DFT results

## MgAg₂SiSe₄ (I4̄2m)
PET-OMat-S (machine-learned potential) results
shear modulus (VRH average): 14.78 GPa
Hill Young's modulus EH: 40.20 GPa
c11: 59.91 GPa
c12: 42.12 GPa
c13: 40.77 GPa
c33: 62.45 GPa

## LiGaS₂ (I4̄2d)
DFT (PBEsol) results
remark: doubtful: two programs disagree under PBEsol
cell volume per atom: 20 Å³/atom
measured: LiGaS2 (Pna21): volume 19.90 Å³/atom (diffraction)

## Ga4AlP2Bi3 (R3m)
SevenNet-0 (machine-learned potential) results
shear modulus (VRH average): 12.99 GPa
Hill Young's modulus EH: 35.23 GPa
c11: 54.07 GPa
c12: 29.97 GPa
c13: 32.99 GPa
c33: 71.46 GPa

## ZnTe (P6422), -2.4% uniaxial strain along [1-100]
DFT (PBEsol) results
cell volume per atom: 25 Å³/atom
measured: unstrained ZnTe (F-43m): volume 28.08 Å³/atom (diffraction)